First-principles data

Calculations on rhombohedral Cu2ScGaO4 (#166) (1 + 1 superlattice) with GGA-PBEsol yield a G_VRH of 51.40 GPa, a VRH-averaged elastic modulus E of 139.0 GPa, an elastic constant C11 of 219.7 GPa, an elastic constant C12 of 82.04 GPa, an elastic constant C13 of 111.4 GPa and an elastic constant C33 of 445.2 GPa.
In experiments on NaNO3 (R-3c), the shear modulus is 12 GPa (nitratine, single crystal, 298 K, isotropic average), the C11 is 56.8 GPa (by ultrasonic pulse echo, on a single crystal), the C12 is 18.9 GPa (nitratine, single crystal, 298 K) and the C13 is 19.3 GPa (nitratine, single crystal, 298 K). Calculations on nitratine (NaNO3) (R-3c) with GGA-PBEsol yield a G_VRH of 13.93 GPa, a VRH-averaged elastic modulus E of 36.01 GPa, an elastic constant C11 of 62.44 GPa, an elastic constant C12 of 22.45 GPa and an elastic constant C13 of 18.59 GPa.
Calculations on MgCdS2 (P3m1) with PET-OMAD-S (machine-learned potential) yield a G_VRH of 16.23 GPa, a VRH-averaged elastic modulus E of 44.49 GPa, an elastic constant C11 of 80.42 GPa, an elastic constant C12 of 49.83 GPa, an elastic constant C13 of 43.08 GPa and an elastic constant C33 of 84.67 GPa.
Calculations on trigonal SrGaGeH (#156) with PET-OMAD-S (machine-learned potential) yield a G_VRH of 33.07 GPa, a VRH-averaged elastic modulus E of 80.97 GPa, an elastic constant C11 of 120.3 GPa, an elastic constant C12 of 35.76 GPa, an elastic constant C13 of 25.28 GPa and an elastic constant C33 of 58.22 GPa.
Experimentally, BN (F-43m) has a Poisson's ratio of 0.12 (single crystal, dense-aggregate value from single-crystal elastic constants). Experimentally, unstrained BN (cubic, F-43m) has a shear modulus of 405 GPa (polycrystal, 298 K, binderless sintered, grain size 2-12 um) and a Young's modulus of 900 GPa (polycrystal, sintered). With GGA-PBEsol, we obtain for cubic boron nitride (BN) (#216) (+1% biaxial strain in the (001) plane) a G_VRH of 377.4 GPa, a VRH-averaged elastic modulus E of 841.7 GPa, a strain energy of 3.127 meV atom⁻¹, an average in-plane stress (tensile positive) of 8.591 GPa and a Poisson's ratio νH in the Hill approximation of 0.115.
With PET-OMAD-S (machine-learned potential), we obtain for rhombohedral AlBAs2 (#160) a G_VRH of 49.48 GPa, a VRH-averaged elastic modulus E of 124.4 GPa, an elastic constant C11 of 143.2 GPa, an elastic constant C12 of 44.67 GPa, an elastic constant C13 of 49.61 GPa and an elastic constant C33 of 206.9 GPa.
Calculations on trigonal RuTi2C2N (#164) with PET-OMat-S (machine-learned potential) yield a G_VRH of 123.1 GPa, a VRH-averaged elastic modulus E of 320.8 GPa, an elastic constant C11 of 417.9 GPa, an elastic constant C12 of 217.2 GPa, an elastic constant C13 of 198.7 GPa and an elastic constant C33 of 385.6 GPa.
Calculations on fluorite-type AuGa2 (on the lattice of PtGa2) with MACE-MPA-0 (machine-learned potential) yield a G_VRH of 12.80 GPa, a VRH-averaged elastic modulus E of 37.15 GPa, an elastic constant C11 of 134.1 GPa, an elastic constant C12 of 121.6 GPa, an elastic constant C44 of 20.58 GPa and a Poisson's ratio νH in the Hill approximation of 0.451.
With PBE+D3(BJ), we obtain for hexagonal ordered Ge0.5Si0.5C (#187) a G_VRH of 54.24 GPa, a VRH-averaged elastic modulus E of 134.8 GPa, an elastic constant C11 of 476.0 GPa, an elastic constant C12 of 158.3 GPa and an elastic constant C13 of -0.01 GPa.
As measured, MgH2O2 (P-3m1) has a shear modulus of 35.8 GPa (Brillouin elastic constants), a C11 of 156.7 GPa (brucite, trigonal, single crystal, 300 K, Brillouin scattering), a C12 of 44.4 GPa (brucite (CdI2-type, trigonal), single crystal, 300 K, Brillouin spectroscopy) and a C13 of 12 GPa (brucite, trigonal, single crystal, 300 K, Brillouin scattering). With PBE+D3(BJ), we obtain for brucite MgH2O2 (#164) a G_VRH of 43.34 GPa, a VRH-averaged elastic modulus E of 103.8 GPa, an elastic constant C11 of 166.0 GPa, an elastic constant C12 of 46.31 GPa and an elastic constant C13 of 14.45 GPa.
In experiments on CaTiO3 (perovskite, Pnma), the shear modulus is 104 GPa. Calculations on CaTiO3 (R-3) with GGA-PBEsol yield a G_VRH of 63.11 GPa, a VRH-averaged elastic modulus E of 165.7 GPa, an elastic constant C11 of 273.1 GPa, an elastic constant C12 of 133.7 GPa and an elastic constant C13 of 83.88 GPa.
In experiments on BeTe (F-43m), the C11 is 89 GPa (film, Raman frequencies of folded acoustic phonons). With GGA-PBEsol, we obtain for B3 beryllium telluride a G_VRH of 40.69 GPa, a VRH-averaged elastic modulus E of 99.66 GPa, an elastic constant C11 of 99.94 GPa, an elastic constant C12 of 40.48 GPa, an elastic constant C44 of 50.21 GPa and a maximum zone-centre vibrational frequency of the computational cell of 542.4 cm-1.
Calculations on B1 barium monosulfide with GGA-PBEsol yield a G_VRH of 26.08 GPa, a VRH-averaged elastic modulus E of 65.95 GPa, an elastic constant C11 of 104.8 GPa, an elastic constant C12 of 17.59 GPa, an elastic constant C44 of 18.24 GPa and a Poisson's ratio νH in the Hill approximation of 0.264.
Calculations on tetragonal ordered Rb0.5K0.5F (#123) with PET-OMAD-S (machine-learned potential) yield a G_VRH of 15.91 GPa, a VRH-averaged elastic modulus E of 40.33 GPa, a maximum zone-centre vibrational frequency of the computational cell of 205.2 cm-1, an energy of mixing ΔE_mix (reference states: KF and RbF, both in space group Fm-3m) of 12.63 meV atom⁻¹, a Poisson's ratio νH in the Hill approximation of 0.267 and an isotropic aggregate VP of 3.907 km/s.
Measurements on MgSiO3 (ilmenite structure, R-3) at ambient pressure find a shear modulus of 132 GPa (298 K, isotropic average), a C11 of 472 GPa (298 K) and a C13 of 70 GPa (298 K). Measurements on MgSiO3 (ilmenite, R-3) at ambient pressure find a C12 of 168 GPa (single crystal). Measurements on MgSiO3 (phase not stated) at ambient pressure find a Young's modulus of 90 GPa (ceramic). Calculations on akimotoite (magnesium metasilicate) (#148) (at 12 GPa) with GGA-PBEsol yield a G_VRH of 144.3 GPa, a VRH-averaged elastic modulus E of 364.2 GPa, an elastic constant C11 of 505.6 GPa, an elastic constant C12 of 186.4 GPa and an elastic constant C13 of 127.5 GPa.
With PET-OMAD-S (machine-learned potential), we obtain for cubic Li3AgBr4 (#221) a G_VRH of 14.73 GPa, a VRH-averaged elastic modulus E of 38.83 GPa, a maximum zone-centre vibrational frequency of the computational cell of 156.0 cm-1, an energy of mixing ΔE_mix (reference states: AgBr and LiBr, both in space group Fm-3m) of 10.35 meV atom⁻¹, a Poisson's ratio νH in the Hill approximation of 0.318 and an isotropic aggregate VP of 3.543 km/s.
Calculations on rhombohedral zinc germanium dinitride (ZnGeN2) (#166) with PET-OMat-S (machine-learned potential) yield a G_VRH of 68.61 GPa, a VRH-averaged elastic modulus E of 184.0 GPa, an elastic constant C11 of 406.6 GPa, an elastic constant C12 of 113.2 GPa, an elastic constant C13 of 77.46 GPa and an elastic constant C33 of 390.7 GPa.
As measured, GaSb (F-43m) at ambient pressure has a C11 of 87 GPa (single crystal) and a C44 of 43.3 GPa (single crystal, 298 K, adiabatic). As measured, GaSb (ZnS type, F-43m) at ambient pressure has a C12 of 40.4 GPa (single crystal, adiabatic). As measured, GaSb (sphalerite, F-43m) at ambient pressure has a Young's modulus of 76 GPa. As measured, GaSb (zincblende, F-43m) at ambient pressure has a shear modulus of 35.4 GPa (isotropic polycrystal average) and a Poisson's ratio of 0.31. With PET-OMAD-S (machine-learned potential), we obtain for gallium(III) antimonide-I (at 3 GPa) a G_VRH of 26.16 GPa, a VRH-averaged elastic modulus E of 68.85 GPa, an elastic constant C11 of 84.30 GPa, an elastic constant C12 of 51.42 GPa, an elastic constant C44 of 35.71 GPa and a Poisson's ratio νH in the Hill approximation of 0.316.
Calculations on InBNP (P3m1) with PET-OMAD-S (machine-learned potential) yield a G_VRH of 65.23 GPa, a VRH-averaged elastic modulus E of 167.9 GPa, an elastic constant C11 of 229.3 GPa, an elastic constant C12 of 72.80 GPa, an elastic constant C13 of 66.34 GPa and an elastic constant C33 of 325.1 GPa.
With PET-OMat-S (machine-learned potential), we obtain for tetragonal Ti2CuAl (#139) a G_VRH of 38.14 GPa, a VRH-averaged elastic modulus E of 103.5 GPa, an elastic constant C11 of 149.4 GPa, an elastic constant C12 of 95.90 GPa, an elastic constant C13 of 109.0 GPa and an elastic constant C33 of 156.9 GPa.
With PET-OMAD-S (machine-learned potential), we obtain for orthorhombic LaYRu4Si4 (#65) a G_VRH of 69.70 GPa, a VRH-averaged elastic modulus E of 179.0 GPa, a maximum zone-centre vibrational frequency of the computational cell of 388.5 cm-1, an energy of mixing ΔE_mix (reference states: LaRu2Si2 and YRu2Si2, both in space group I4/mmm) of 5.693 meV atom⁻¹, a Poisson's ratio νH in the Hill approximation of 0.284 and an isotropic aggregate VP of 5.598 km/s.
In the lab, LiF (Fm-3m) at ambient pressure shows a shear modulus of 45 GPa and a C44 of 62.8 GPa (single crystal, 300 K, adiabatic). In the lab, LiF (NaCl type, Fm-3m) at ambient pressure shows a C11 of 119 GPa (single crystal) and a C12 of 47.67 GPa (single crystal, 298 K, adiabatic). In the lab, LiF (cubic, Fm-3m) at ambient pressure shows a Young's modulus of 116 GPa (polycrystal, 293 K, isotropic average from single-crystal data). With GGA-PBE, we obtain for LiF (Fm-3m) (at 5 GPa) a G_VRH of 57.92 GPa, a VRH-averaged elastic modulus E of 142.4 GPa, an elastic constant C11 of 151.6 GPa, an elastic constant C12 of 55.51 GPa and an elastic constant C44 of 65.62 GPa.
With GGA-PBE, we obtain for antifluorite sodium monoxide a G_VRH of 30.63 GPa, a VRH-averaged elastic modulus E of 75.17 GPa, an elastic constant C11 of 104.1 GPa, an elastic constant C12 of 16.85 GPa, an elastic constant C44 of 24.10 GPa and a Poisson's ratio νH in the Hill approximation of 0.227.
Calculations on tetragonal ordered Ga0.5Al0.5As (#115) (on the lattice of GaAlP2) with PET-OMat-S (machine-learned potential) yield a G_VRH of 38.14 GPa, a VRH-averaged elastic modulus E of 102.3 GPa, an elastic constant C11 of 167.3 GPa, an elastic constant C12 of 63.52 GPa, an elastic constant C13 of 91.23 GPa and an elastic constant C33 of 139.3 GPa.